First-principles data

ZrSe₂ (zirconium diselenide) (P6₃mc) was studied in HSE12, where its computed smallest direct gap equals 2.119 eV and its hole mass (harmonic mean over directions) equals 0.289 m_e. When ZrSe2 (P-3m1) is measured, the smallest direct gap is 1.61 eV.

Within HSEsol, the (001) surface of CoPSe (P213) (13.8 Å film) is found to have a computed smallest direct gap of 1.119 eV.

Within HISS+SOC, the (010) face of wolframite-type gallium tantalate (11.2 Å film) is found to have a computed smallest direct gap of 5.740 eV.

Within HISS, a (11-20) film of PbTe (lead(II) telluride) (about 11 Å thick, with Hg for the outermost Pb) is found to have a computed smallest direct gap of 1.218 eV.

The (100) face of orthorhombic silver aluminum oxide (13.4 Å film) was studied in HISS+SOC, where its computed smallest direct gap equals 3.077 eV.

Within HISS+SOC, HgZn₂S₂Te (Imm2) is found to have a computed smallest direct gap of 1.315 eV.

Within HSE06, the (101) face of RbSrCl₂Br (P4/mbm) (7.0 Å film) (remark: doubtful: the cells may differ in a second way, such as a distortion that only some of them made, so their differences needn't come from the stated change) is found to have a computed smallest direct gap of 5.422 eV.

CdSbO2F (P21/m) was studied in HSE06+D3, where its computed smallest direct gap equals 3.177 eV.

Within HSE06, the magnesium lead tin selenide MgPb₂Sn₂Se₅ (Imm2) is found to have a computed smallest direct gap of 0.626 eV.

A sheet of In₂Sb₂Se₃Te₃ (C2/m) (2 layers) was studied in HSE12, where its computed smallest direct gap equals 1.371 eV.

Within HSE12s, Ra2GeO4 (I4/mmm) is found to have a computed smallest direct gap of 4.455 eV.

PtAgO2 (P2/m) was studied in r2SCAN+SOC, where its computed smallest direct gap equals 0.986 eV.

The (100) face of BaZnO₂ (barium zincate) (Pna2₁) (15.8 Å film) was studied in GAM, where its computed smallest direct gap equals 1.900 eV.

Within r2SCAN+D3(BJ)-ATM+SOC, the (010) face of Cd₃SSe₂ (Cc) (19.1 Å film) is found to have a computed smallest direct gap of 1.452 eV.

A sheet of Na₂ZrCl₆ (sodium zirconium chloride) (R3̄) (1 layer) was studied in r2SCAN+D3(BJ), where its computed smallest direct gap equals 4.307 eV.

Within HSE06, a (11-20) film of ordered Ba₀.₈Ca₀.₂Te (about 10 Å thick ({110} on the underlying cubic axes)) is found to have a computed smallest direct gap of 2.408 eV.

TiS2 (C2/m) was studied in HSE06+D3(BJ), where its computed smallest direct gap equals 1.133 eV.

Within rSCAN, rutile GeO2 (P42/mnm) is found to have a computed smallest direct gap of 2.366 eV. Experimentally, it has a band gap of 4.68 eV (rutile).

The (100) surface of SrCu2SiS4 (I-42m) (6.1 Å film) was studied in HSE03, where its computed smallest direct gap equals 2.337 eV. When bulk SrCu2SiS4 (P31) is measured, the smallest direct gap is 3.4 eV (powder, diffuse reflectance).

Within PBEsol, the (112̄0) face of scandium indium selenide ScInSe₂ (R3m) (9.6 Å film) is found to have a computed smallest direct gap of 0.911 eV.

A (001) film of CaMgF4 (about 8 Å thick (on the ordered crystal's own axes)) was studied in HSEsol, where its computed smallest direct gap equals 8.034 eV.

A sheet of Zr₃S₅Te (P31m) (2 layers) was studied in MGGAC, where its computed smallest direct gap equals 1.685 eV.

The (001) surface of ScWN3 (P21/m) (7.5 Å film) was studied in PBEsol, where its computed smallest direct gap equals 2.176 eV.

the potassium mercury telluride K₂HgTe₂ (C2/m) was studied in HSE06, where its computed smallest direct gap equals 2.490 eV.